{"formula": "MgIn2", "sg": "I4/mcm", "xc": "HSE", "calculated energy band gap [eV]": 0.00}
{"formula": "NaNCO", "sg": "R-3", "case": "at 4 GPa", "xc": "GGA-PBEsol", "calculated energy band gap [eV]": 4.96}
{"formula": "Ni2Ta", "sg": "P6/mmm", "xc": "HISS", "calculated energy band gap [eV]": 0.00}
{"formula": "ordered Ge0.125Si0.875", "sg": "Pmm2", "xc": "M11", "calculated energy band gap [eV]": 5.03}
{"formula": "TiCrNaS4", "sg": "Cm", "case": "at 2.5 GPa", "xc": "r²SCAN", "calculated energy band gap [eV]": 0.58}
{"formula": "ordered Mg0.5Cd0.5O", "sg": "R3m", "xc": "LDA", "calculated energy band gap [eV]": 0.69}
{"formula": "InLa2Ca", "sg": "P4/mmm", "xc": "WC", "calculated energy band gap [eV]": 0.00}
{"formula": "hexagonal Mg3BN3", "xc": "HSEsol", "calculated energy band gap [eV]": 2.45}
{"formula": "ordered Sn0.5Ge0.5", "sg": "P-6m2", "case": "-1% uniaxial strain along [0001]", "xc": "optPBE-vdW", "calculated energy band gap [eV]": 0.00}
{"formula": "ordered Ga0.5Al0.5Sb", "sg": "P21/m", "xc": "HSE", "calculated energy band gap [eV]": 0.58}
{"formula": "Ta2SiP3", "sg": "P-4m2", "case": "on the lattice of Hf2SiP3", "xc": "HSE", "calculated energy band gap [eV]": 0.00}
{"formula": "Cd5ZnSeS3Te2", "sg": "Cm", "case": "-3% biaxial strain in the (010) plane", "xc": "LDA", "calculated energy band gap [eV]": 0.43}
{"formula": "LaBi2Sb", "sg": "C2/m", "xc": "HISS", "calculated energy band gap [eV]": 0.00}
{"formula": "Cs3RbCa4As2Sb2", "sg": "I4mm", "xc": "vdW-DF2", "calculated energy band gap [eV]": 1.15}
{"formula": "TiLi4S4", "sg": "I-42m", "xc": "HSE12s", "calculated energy band gap [eV]": 3.62}
{"formula": "Sc3La2P4As", "sg": "Imm2", "case": "+2.4% biaxial strain in the (010) plane", "xc": "LDA", "calculated energy band gap [eV]": 0.00}
{"formula": "Be3Mg2STe4", "sg": "R3m", "xc": "r²SCAN+SOC", "calculated energy band gap [eV]": 1.50}
{"formula": "BeCN2", "sg": "I-4m2", "case": "at 10 GPa", "xc": "PBE0-1/3", "calculated energy band gap [eV]": 6.27}
{"formula": "MgCaSrPSb", "sg": "Cmc21", "xc": "sX-LDA", "calculated energy band gap [eV]": 1.16}
{"formula": "MnNb2", "sg": "I4/mmm", "xc": "mBEEF", "calculated energy band gap [eV]": 0.00}
{"formula": "wurtzite-stannite Cu2CdGeS4", "sg": "Pmn21", "xc": "DD-r²SCANH", "calculated energy band gap [eV]": 1.77, "observed": "band gap = 2.05 eV (orthorhombic wurtzite-like, quoted from earlier experiment)"}
{"formula": "Ga2CuLiSeS3", "sg": "P1", "xc": "r²SCAN+rVV10", "calculated energy band gap [eV]": 1.91}
{"formula": "WRu3AlGa", "sg": "I4/mmm", "xc": "HSE12s", "calculated energy band gap [eV]": 0.00}
{"formula": "Ta7NbMo4", "sg": "I4/mmm", "xc": "HSE03", "calculated energy band gap [eV]": 0.00}